{"formula": "LaInBr4", "sg": "I41/amd", "case": "start: r²SCAN", "xc": "GW (G0W0@r2SCAN)", "calculated energy gap [eV]": 4.1}
{"formula": "Au4Sm2Pr3", "sg": "P6_3/mcm", "xc": "r2SCAN meta-GGA", "remark": "4f levels left out", "calculated energy gap [eV]": 0.0}
{"formula": "FeLiF4", "sg": "Cmmm", "xc": "HSE06 hybrid DFT", "calculated energy gap [eV]": 4.8}
{"formula": "Cu2BiAgI6", "sg": "C2", "xc": "HSE06 hybrid DFT", "calculated energy gap [eV]": 2.2, "expt.": "Cu2BiAgI6 (trigonal, cation-disordered, R-3m): band gap = 2.06 eV (film, optical absorption)"}